boron arsenate (BAsO$_{4}$) (C222$_{1}$, #20) by DFT (r2SCAN) → K$_{0}$ 51 GPa; vs expt.: BAsO4 (I-4): bulk modulus 49 GPa (powder, high-pressure X-ray diffraction)
CsZn4Ga5Se12 (P1) by r2SCAN+rVV10 → K$_{0}$ 42 GPa
Hf$_{3}$TaNi$_{4}$InSn$_{3}$ (P$\bar{4}$2m, #111) by DFT (r2SCAN) → K$_{0}$ 143 GPa
Cu$_{6}$Ge$_{5}$O$_{14}$(BO$_{3}$)F (P1, #1) by r2SCAN+U → K$_{0}$ 62 GPa
Na$_{2}$BiSbSe$_{4}$ (P2/m, #10) by DFT (r2SCAN) → K$_{0}$ 39 GPa
scandium gallium telluride ScGaTe$_{3}$ (Pnma, #62) by DFT (r2SCAN) → K$_{0}$ 24 GPa
TiPd5Te (P4/mmm) by DFT (r2SCAN) → K$_{0}$ 134 GPa
La$_{3}$ZnGaSeS$_{6}$ (P6$_{3}$, #173) by r2SCAN+rVV10 → K$_{0}$ 62 GPa